Calculated properties

Q: What does MACE-MPA-0+D3(BJ) (machine-learned potential) give for ordered In0.5Ga0.5AlO3 (R3) (remark: without LO-TO splitting)?
A: The highest Γ-point phonon frequency is 686 cm^-1.

Task: estimate the DFT (PBEsol) result for Sc2O3 (R-3c) (-1% uniaxial strain along [1-100]).
Answer: lattice constant a 5.278 Å, lattice parameter c 14.17 Å, mass density 3.993 g/cm³, mean nearest-neighbour distance 2.050 Å, smallest first-neighbour distance of scandium 2.050 Å and largest Sc–ligand distance in the first coordination shell 2.187 Å
As measured, unstrained Sc2O3 (Ia-3) has a density of 3.86 g/cm³ (calculated theoretical (pore-free) density).

Q: What does DFT (PBE) give for TiGe2O6 (C2) (-2% biaxial strain in the (010) plane)?
A: The electron band mass is 1.33 m0.

Q: What does EAM (force field) give for Pd3Cu (Pmmm)?
A: The lowest zone-centre optic mode frequency (negative when imaginary) is 88.07 cm^-1.

Task: estimate the MACE-MPA-0 (machine-learned potential) result for CdBe4S4Te (R3m).
Answer: ΔHf -0.7 eV/atom

Q: What does optB88-vdW give for Hf3Nb2C5 (R-3m) (at 2.5 GPa)?
A: The density of electronic states g(E) within roughly 0.2 eV on either side of the Fermi level is 0.295 states/eV per atom.

Task: estimate the DFT (PBE) result for MnFeC2O6 (R-3).
Answer: cell volume per atom 10 Å³ per atom

Q: What does SevenNet-0 (machine-learned potential) give for Heusler Co2FeIn (Fm-3m)?
A: The compression modulus is 197 GPa.

Task: estimate the DFT-LDA result for WMo3N4 (P-3m1) (+1% uniaxial strain along [1-100]).
Answer: density of electronic states g(E) within roughly 0.2 eV on either side of the Fermi level 0.430 states/eV per atom, energy difference ΔE with respect to the unstrained lattice 1.335 meV/atom and uniaxial stress (+ tensile, − compressive) 5.016 GPa

Task: estimate the DFT (PBEsol) result for TaZr2N3 (I4/mmm) (+3% uniaxial strain along [100]) (remark: doubtful).
Answer: energy difference ΔE with respect to the unstrained lattice 8.667 meV/atom

Task: estimate the HSE06@PBE result for PbBr2 (P42/mnm) (+0.5% biaxial strain in the (001) plane).
Answer: theoretical smallest valence-to-conduction band gap at the same k-point 3.290 eV
In experiments on unstrained PbBr2 (Pnma), the band gap is 4.1 eV (8 K, two-photon excitation spectroscopy).

Q: What does MEAM (force field) give for MnCo2 (P-3m1)?
A: The cell volume per atom is 11 Å³ per atom.

Q: What does vdW-DF2 give for ordered Mg0.75Hg0.25S0.25Te0.75 (Pmm2) (+1% uniaxial strain along [100])?
A: The mh* (harmonic average over directions) is 0.348 m0.

Q: What does HSE06@PBE give for an ultrathin sheet of NbWReS6 (+0.5% uniaxial strain in its plane, at right angles to a shortest lattice vector)?
A: The ionisation energy is 6.0 eV.

Q: What does PBE+D3(BJ) give for VBrCl (Cm) (-0.5% uniaxial strain along [100])?
A: The cell volume per atom is 22 Å³ per atom.

Q: What does DFT-LDA give for CoNiO2 (P2/m) (-1.2% biaxial strain in the (001) plane) (remark: doubtful)?
A: The density of electronic states g(E) within roughly 0.4 eV on either side of the Fermi level is 0.970 states/eV per atom.